{"formula": "tetragonal Sr₂Cu intermetallic", "sg": "No. 140", "case": "Mn-on-Cu substitution (MnCu), substituted fraction x = 1/8", "xc": "DFT (PBEsol)", "substitution energy E_sub [eV]": 1.31}
{"formula": "orthorhombic Pt₅NiCu₆ intermetallic", "sg": "No. 71", "case": "neutral Cu vacancy defect (VCu) (next to 4 Cu, 1 Ni and 7 Pt), 36-atom cell, chemical potentials of the pure elements", "xc": "PET-OMat-S (machine-learned potential)", "formation enthalpy [eV]": 1.36}
{"formula": "rhombohedral sodium lithium iridium chloride Na₂LiIrCl₆", "sg": "No. 146", "case": "Pb-on-Na substitution (PbNa) (site 1 of 2), substituted fraction x = 1/8", "xc": "DFT (PBEsol)", "calculated widest band gap in the vicinity of the Fermi level [eV]": 1.783, "calculated E_LUMO − E_HOMO [eV]": 0.000}
{"formula": "LuFe4Ge2", "sg": "P42/mnm", "case": "(100) surface, 7.0 Å film", "xc": "HSE06 hybrid DFT", "DOS within ~0.2 eV of EF [states/eV per atom]": 0.393, "spin polarization near EF [%]": 13.26, "largest local magnetic moment (spin contribution) [μB]": 3.034}
{"formula": "Sn3Te2S2", "sg": "C2/m", "xc": "HSE06 hybrid DFT", "remark": "doubtful: it includes the strain energy of another functional's geometry", "formation energy per atom [eV atom⁻¹]": -0.27}
{"formula": "tetragonal Cr₁₂FeRu₂ intermetallic", "sg": "No. 87", "xc": "DFT (PBEsol)", "formation energy per atom [eV atom⁻¹]": 0.07}
{"formula": "anti-rutile dititanium nitride", "xc": "PET-OMat-S (machine-learned potential)", "formation energy per atom [eV atom⁻¹]": -1.37, "measured": "formation enthalpy = -397.4 kJ/mol (handbook value quoted as experimental)"}
{"formula": "V6PtGa", "sg": "Pm-3", "case": "neutral V vacancy, 32-atom cell", "xc": "DFT (PBEsol)", "DOS within ~0.4 eV of EF [states/eV per atom]": 1.167}
{"formula": "Co20Al3B6", "sg": "Fm-3m", "case": "S substituting for B, 1 in 6", "xc": "DFT (PBEsol)", "remark": "doubtful", "total magnetic moment per cell [μB]": 15.56}
{"formula": "rhombohedral LaPtPdIn intermetallic", "sg": "No. 160", "case": "(112̄0) surface, 9.2 Å thick layer", "xc": "rev-vdW-DF2", "work function [eV]": 4.02}
{"formula": "monoclinic rubidium sodium zinc sulfide RbNaZnS₂", "sg": "No. 15", "xc": "HISS+SOC", "calculated energy band gap [eV]": 3.87}
{"formula": "rhombohedral GeBi₂Te₄", "sg": "No. 166", "case": "Si-on-Te substitution (SiTe) (3-fold site), 6.25% Si substitution", "xc": "r²SCAN+rVV10", "length of lattice vector a [angstrom]": 4.293, "unit-cell edge length c [angstrom]": 41.24, "average of the 3 shortest interatomic distances from the doping site [angstrom]": 2.793, "atomic volume change ΔΩ/Ω0 [%]": -3.666}
{"formula": "tetragonal La₈Rh₅Ag intermetallic", "sg": "No. 82", "case": "Zr-on-La substitution (ZrLa) (next to 1 Ag and 2 Rh), substituted fraction x = 1/16", "xc": "PET-OMAD-S (machine-learned potential)", "substitution energy E_sub [eV]": 0.37}
{"formula": "sudovikovite (platinum diselenide)", "xc": "optB88-vdW", "DOS within ~0.4 eV of EF [states/eV per atom]": 0.243}
{"formula": "tetragonal magnesium iron oxide Mg₂FeO₄", "sg": "No. 141", "case": "neutral N interstitial (Nᵢ), 28-atom cell, chemical potentials of the pure elements", "xc": "DFT-LDA", "remark": "doubtful: it includes the strain energy of another functional's geometry", "formation enthalpy [eV]": 1.57}
{"formula": "perovskite YGaO₃", "xc": "r²SCAN+D3(BJ)-ATM", "formation energy per atom [eV atom⁻¹]": -3.05}